DFT results

Within r2SCAN+SOC, Ba$_{3}$Lu$_{4}$O$_{9}$ (space group R3, no. 146) (+2.4% isotropic strain within the (10-10) plane) is found to have a theoretical bandgap of 3.70 eV. Experiment gives unstrained Ba3Lu4O9 (R3) a band gap of 5.64 eV (powder, diffuse reflectance).
Within HSE06, AgZn$_{2}$InO$_{4}$ (space group I-42m, no. 121) (-3% uniaxial strain parallel to [110]) is found to have a theoretical direct band gap of 1.166 eV, an E$_{strain}$ of 3.444 meV atom⁻¹ and a uniaxial normal stress (compression negative) of -2.658 GPa.
Mo$_{2}$Si (space group I4/mcm, no. 140) was studied in r2SCAN-L, where its heat of formation equals -0.26 eV/atom.
Within vdW-DF2, LaTi3 (space group P-6m2) is found to have an average DOS within approximately ±0.2 eV of the Fermi level of 1.494 states/eV per atom.
Within r2SCAN, Cd2Si2AsN3 (space group C2) (remark: doubtful: it relaxed to a cell whose proportions differ from the given one's by over 8%) is found to have an electron band mass of 0.19 m₀.
Within PBEsol, Al$_{2}$GeSe (space group I-42d, no. 122) (+2% isotropic strain within the (001) plane) (remark: doubtful) is found to have a mean electronic dielectric constant ε$_{∞}$ of 11.22 and an orientationally averaged refractive index in the long-wavelength limit of 3.349.
Zn3Y (space group Pm-3m) was studied in rev-vdW-DF2, where its average DOS within approximately ±0.2 eV of the Fermi level equals 0.816 states/eV per atom and its avg. Fermi velocity v$_{F}$ equals 4.969 10⁵ m/s.
Within r2SCAN, wurtzite magnesium sulfide (space group P6$_{3}$mc, no. 186) is found to have a lattice thermal conductivity (κ$_{xx}$ + κ$_{yy}$ + κ$_{zz}$)/3 at 300 K of 40.52 W m⁻¹ K⁻¹, a basal-plane (⊥ c) lattice thermal conductivity at T = 300 K of 40.10 W m⁻¹ K⁻¹, a κ$_{ph}$ ∥ c at 300 K of 41.35 W m⁻¹ K⁻¹ and an orientation-averaged phonon thermal conductivity at 300 K for isotopically pure material of 43.00 W m⁻¹ K⁻¹.